When InAs (F-43m) is measured, the Poisson's ratio is 0.3, the microindentation hardness is 380 kgf/mm², or 3.73 GPa, the longitudinal speed of sound is 4.28 km/s and the transverse speed of sound is 2.35 km/s. When InAs (sphalerite, F-43m) is measured, the Debye temperature is 249 K.
Q: What does PBEsol give for wurtzite InAs (P63mc)?
A: The C44 is 20.94 GPa, the Poisson's ratio ν_H in the Hill approximation is 0.301, the calculated Vickers hardness (empirical relation) is 3.839 GPa, the longitudinal sound speed in the polycrystalline material is 4.004 km s⁻¹, the speed of sound (shear waves, polycrystal) is 2.135 km s⁻¹ and the θ_D from elastic constants is 233.2 K.

Q: What does rev-vdW-DF2 give for Ga2B2N3P (P-6m2)?
A: The cell volume per atom is 14.6 Å³/atom.

When unstrained La2O3 (P-3m1) is measured, the electronic permittivity is 4 (from refractive index squared) and the refractive index is 2.03 (at 589 nm).
Q: What does PBEsol give for hexagonal La2O3 (P-3m1) (+0.75% biaxial strain in the (10-10) plane)?
A: The lowest zone-center optical phonon frequency (negative if imaginary) is 102.3 cm^-1, the average electronic part of the relative permittivity is 4.857 and the n_avg (long-wavelength limit, mean over directions) is 2.204.

Q: What does PW91 give for Mg2Cd2Te3Se (C2) (-1.5% biaxial strain in the (001) plane, other dimensions held)?
A: The CBM effective mass is 0.14 m_0.

In experiments on unstrained NiFe (alloy, Fm-3m), the saturation moment per atom is 1.64 μB (magnetic induction).
Q: What does PBEsol give for NiFe intermetallic (P4mm) (-0.5% biaxial strain in the (001) plane)?
A: The total magnetic moment per atom is 1.61 μB/atom.

Q: What does PBEsol give for InGa3O6 (indium gallium oxide) (Cm) (remark: doubtful: it includes the strain energy of another functional's geometry)?
A: The heat of formation is -1.75 eV atom⁻¹.

Q: What does PBE+D3 give for a two-dimensional (2D) nanosheet of Al2BN3 (-2% biaxial strain in its plane) (remark: without LO-TO splitting)?
A: The highest phonon wavenumber at q = 0 (without LO–TO splitting) is 1237 cm^-1.

Task: estimate the PBEsol result for O3-type NaCoO2 (+1% uniaxial strain along [1-100]).
Answer: cell volume per atom 9.3 Å³/atom

Task: estimate the PET-OMat-S (machine-learned potential) result for VNbO4 (vanadium niobium oxide) (P-4m2).
Answer: lowest zone-center optical phonon frequency (negative if imaginary) -65.52 cm^-1

Task: estimate the LDA result for CaHBr (P63/mmc).
Answer: average electronic part of the relative permittivity 4.357

Q: What does MACE-MPA-0 (machine-learned potential) give for Hg2SSe (P3m1) (remark: without LO-TO splitting)?
A: The highest phonon wavenumber at q = 0 (without LO–TO splitting) is 219 cm^-1.

Q: What does r2SCAN+SOC give for PtCd2 intermetallic (Fm-3m)?
A: The mean density of states in a window of roughly ±0.2 eV centred on E_F is 0.301 states/eV per atom and the average band velocity magnitude at E_F is 10.63 10⁵ m/s.

Task: estimate the PBE result for L12 TaCo3 (at 4.5 GPa).
Answer: mean density of states in a window of roughly ±0.2 eV centred on E_F 0.962 states/eV per atom and average band velocity magnitude at E_F 2.513 10⁵ m/s

Task: estimate the SevenNet-0 (machine-learned potential) result for Si3Sb4 (P63) (remark: without LO-TO splitting).
Answer: highest phonon wavenumber at q = 0 (without LO–TO splitting) 347 cm^-1

Q: What does HSE06 give for ScGaN2 (scandium gallium nitride) (P3m1)?
A: The calculated band gap E_g is 3.46 eV.

Q: What does PBEsol give for TaWCo6 intermetallic (P-6m2) (-0.75% biaxial strain in the (11-20) plane)?
A: The lattice constant a is 5.050 Å, the c-axis lattice parameter is 4.039 Å, the calculated density is 13.29 g/cm3, the avg. NN distance r_NN is 2.446 Å, the shortest bond length from Co to its first coordination sphere is 2.396 Å and the longest Co bond length in the first coordination shell is 2.692 Å.

Q: What does r²SCAN give for a two-dimensional (2D) nanosheet of ZrS2 (zirconium sulfide) (on the lattice of SnS2)?
A: The E_vac − E_VBM is 6.83 eV.

Task: estimate the PBEsol result for VNiSi (F-43m).
Answer: cell volume per atom 13.3 Å³/atom

Task: estimate the PBEsol result for In3Al2N5 (I-4m2).
Answer: CBM effective mass 0.09 m_0

Task: estimate the MEAM (force field) result for PdNi2 intermetallic (Immm) (-1% biaxial strain in the (010) plane).
Answer: E_strain 1.531 meV/atom and average in-plane stress (tensile positive) -2.010 GPa

Q: What does PBE give for W2In2BC (Amm2)?
A: The mean density of states in a window of roughly ±0.2 eV centred on E_F is 0.467 states/eV per atom.

Task: estimate the LDA result for GeSSe (P3m1) (remark: doubtful: it includes the strain energy of another functional's geometry).
Answer: heat of formation -0.24 eV atom⁻¹

Task: estimate the rev-vdW-DF2 result for MgSnO3 (magnesium tin oxide) (R3m) (+2% biaxial strain in the (0001) plane).
Answer: cell volume per atom 14.1 Å³/atom

Task: estimate the RPBE result for Pb4Te3Se (Pm-3m) (on the lattice of Ba4Te3Se).
Answer: calculated band gap E_g 0.70 eV